First-principles data

| Formula | Symmetry | System | Method | Average volume per atom [A^3/atom] | observed |
|---|---|---|---|---|---|
| CrVAs2 | #26 | - | HSE06 | 14 | - |
| InAgSe2 | #40 | - | r²SCAN | 28 | InAgSe2 (I-42d): volume 27.00 Å³/atom (diffraction) |
| PtNa2C6N6 | #162 | +1.5% biaxial strain in the (0001) plane | HSE06 | 18 | - |
| Ni4PtCo2Fe | #47 | - | PET-OMat-S (machine-learned potential) | 12 | - |